PET-OMat-S (machine-learned potential) run on Fe6AlGe (P4/mmm) finished: bulk modulus = 138 GPa
DFT-r2SCAN run on CrRuP (Pnma), P = 7.5 GPa finished: largest spin moment on one atom = 3.147 μB, median energy of the optical transitions = 2.064 eV
SevenNet-0 (machine-learned potential) run on Nd3Pt2In3 (P-62m) (remark: without LO-TO splitting) finished: top optical phonon = 133 cm⁻¹
M06-HF run on GaInPAs (Pmm2) finished: theoretical band gap = 5.67 eV
rigid-ion Morse (force field) run on CaZnO2 (Pmmn), -1.2% biaxial strain parallel to (001) finished: volume = 11.2 Å³ per atom
DFT-PBEsol run on Sr2NaAuO4 (P4/mmm) finished: shear modulus (Hill average) = 49.73 GPa, Young's modulus (Hill average) = 126.4 GPa, Poisson's ratio (Hill average) = 0.271, longitudinal speed of sound in a polycrystal = 4.925 km/s, transverse speed of sound in a polycrystal = 2.759 km/s
revM11 run on ZnSnSSe (P63mc), -1% biaxial strain parallel to (0001) finished: theoretical band gap = 5.30 eV
DFT-r2SCAN run on KHgPS4 (I-4) finished: mean electron mass = 0.77 electron masses
DFT-PBEsol run on RhCo3Ni2Ga6 (I4/mmm), +3% biaxial strain parallel to (110) finished: net moment = 0.06 μB per atom
DFT-HSE06 run on HfFeIr2 (P4/mmm) (remark: doubtful: the cell isn't fully relaxed) finished: density of states within about 0.2 eV of the Fermi level = 0.323 states/eV per atom, spin polarisation near the Fermi level = -76.14 %, shear modulus (Hill average) = 29.94 GPa, Young's modulus (Hill average) = 86.05 GPa, elastic constant C11 = 227.3 GPa, elastic constant C12 = 225.6 GPa
r²SCAN+D3(BJ) run on C16H6Cl2N4 (P21/c), P = 1.5 GPa finished: theoretical band gap = 1.45 eV
r²SCAN+rVV10 run on Sc4RuPd2Zn (R-3m) finished: volume = 17.4 Å³ per atom
r²SCAN+D3(BJ) run on Cu2Te (Cmcm), -2% biaxial strain parallel to (010) finished: density of states within about 0.2 eV of the Fermi level = 0.428 states/eV per atom, energy relative to the unstrained cell = 1.579 meV/atom, mean in-plane stress, positive in tension = -0.501 GPa
DFT-r2SCAN run on TaRhCo2 (P4/mmm) finished: volume = 12.7 Å³ per atom
MACE-MPA-0 (machine-learned potential) run on NiNb2O6 (P42/mnm) finished: volume = 11.8 Å³ per atom [measured: NiNb2O6 (Pbcn): volume = 11.09 Å³/atom (diffraction)]
HSE06+D3(BJ) run on Sr2SI2 (P-3m1) finished: onset of strong absorption (10 per μm) = 4.595 eV, reflectance at 589 nm = 11.20 %, refractive index at 589 nm = 2.006, extinction coefficient at 589 nm = 0.000, refractive index at 193 nm = 2.611, extinction coefficient at 193 nm = 0.798